Calculated properties

At the r²SCAN level, RbWN2 (Fd-3m) shows a volume of 20 A^3/atom.
At the GGA-PBE level, Bi2SnO2F4 (Cmcm) shows a volume of 17 A^3/atom.
At the r²SCAN level, lithium tetraborate (C2) shows a volume of 10 A^3/atom. As measured, Li2B4O7 (I41cd) has a volume of 8.85 Å³/atom (diffraction).
According to HSE06+D3, ScI3 (P63/mmc) has a volume of 41 A^3/atom.
According to r²SCAN, KBa4Nb3O12 (Im-3m) (no spin) has a volume of 15 A^3/atom.
According to r²SCAN+rVV10, manganese bismuth selenide (C2/m) has a volume of 26 A^3/atom.
At the r²SCAN level, SrPa2O6 (Immm) (no spin) shows a volume of 14 A^3/atom.
According to r²SCAN+rVV10, La2I5Br (Pm) has a volume of 38 A^3/atom.
According to r²SCAN+U, Sr2NiRhO6 (I4/m) has a volume of 12 A^3/atom.
At the r²SCANh level, Cs2NaMoF6 (Fm-3m) shows a volume of 17 A^3/atom.
According to r²SCAN+D4, LiY3Br4 (P21/m) has a volume of 27 A^3/atom.
At the r²SCAN+U level, NiMnAl2O6 (R3) shows a volume of 9 A^3/atom.